Crystal	Space group	System	Functional	Remark	Result	experiment
PdNiYb$_{2}$Sb$_{2}$	P-4m2	-	PBEsol	-	formation energy from the elements -0.79 eV atom⁻¹	-
MgCd2Zn2O5	Cm	-	HISS	-	calculated E$_{g}$ (direct) 2.801 eV; hole conductivity effective mass (directional harmonic mean) 0.860 m_0	-
Al$_{2}$Ga$_{4}$N$_{3}$AsP$_{2}$	R3	+2.4% biaxial strain in the (0001) plane	WC	-	mean density of states in a window of roughly ±0.4 eV centred on E$_{F}$ 0.078 states/eV per atom	-
C$_{8}$H$_{20}$Cl$_{4}$Se$_{2}$Sn	P2$_{1}$/c	at 2 GPa	r2SCAN+D3(BJ)	-	a-axis lattice constant 6.746 Å; b lattice parameter 11.01 Å; cell length c 9.874 Å; ρ 2.441 g cm⁻³; ⟨d$_{NN}$⟩ 1.331 Å; shortest Se–neighbor distance in the first coordination shell 1.956 Å	C8H20Cl4Se2Sn (P21/c): a = 7.124, b = 11.536, c = 10.243 Å (single crystal, 120 K, single-crystal X-ray diffraction, on the paper's own axes)
NbCs$_{3}$O$_{4}$	I-42m	-	r2SCAN	-	volume per atom 27.6 Å3/atom	-
CoFeBa$_{2}$O$_{6}$	Fm-3m	-	PBEsol	-	volume per atom 11.7 Å3/atom	-
SnHfSi$_{2}$O$_{8}$	I-4m2	-	vdW-DF2	-	calculated E$_{g}$ (direct) 1.759 eV	-
Cu$_{2}$SiTe$_{3}$	Imm2	-	r2SCAN	-	a-axis lattice constant 4.230 Å; b lattice parameter 12.50 Å; cell length c 5.906 Å; ρ 5.720 g cm⁻³; ⟨d$_{NN}$⟩ 2.538 Å	Cu2SiTe3 (cubic): density = 5.47 g/cm³ (possibly tetragonal)
PdPt4Ni3	I4/mmm	-	optB86b-vdW	-	mean density of states in a window of roughly ±0.2 eV centred on E$_{F}$ 1.528 states/eV per atom; spin polarization near E$_{F}$ -27.85 %; largest atomic spin magnetic moment 0.664 Bohr magnetons	-
Co2AlSn2	P-3m1	+2% biaxial strain in the (10-10) plane, other dimensions held	HSE06	-	mean density of states in a window of roughly ±0.2 eV centred on E$_{F}$ 0.257 states/eV per atom; E(ε) − E(0) 12.59 meV/atom; half-trace of the in-plane stress tensor (compression negative) 6.152 GPa	-
Nb2MoReSe8	P3m1	-1% biaxial strain in the (0001) plane	MN12-SX	-	mean density of states in a window of roughly ±0.4 eV centred on E$_{F}$ 0.374 states/eV per atom	-
Tm$_{2}$O$_{2}$Se	P-3m1	on the lattice of Tm2O2S	PBEsol	-	mean density of states in a window of roughly ±0.2 eV centred on E$_{F}$ 2.929 states/eV per atom; spin polarization near E$_{F}$ -95.58 %; largest atomic spin magnetic moment 1.744 Bohr magnetons	-
Zn$_{2}$MgCl$_{6}$	C2/m	-	vdW-DF-cx	doubtful	hole conductivity effective mass (directional harmonic mean) 1.486 m_0	-
Mg6TiO8	Fm-3m	-1% uniaxial strain along [001]	PBEsol	-	volume per atom 10.0 Å3/atom	-
Sr$_{2}$SeTe	P4/nmm	-	HSE06	-	calculated E$_{gap}$ 2.53 eV	-
CoNi2Pt3Al6	Pm	-	MACE-MPA-0 (machine-learned potential)	-	softest optical mode frequency at q = 0 (negative if unstable) 68.81 1/cm	-